Simulation summary

Measurements on FeS2 (Pa-3) find a volume of 13.25 Å³/atom (diffraction). We ran WC on iron pyrite (FeS2) and found that its atomic volume is 12.8 Å³/atom. When unstrained NaCl (Fm-3m) is measured, the volume is 21.99 Å³/atom (293 K, diffraction). When rock-salt NaCl (Fm-3m) (+0.8% uniaxial strain along [110]) is calculated with PET-OMat-S (machine-learned potential), the atomic volume is 23.2 Å³/atom.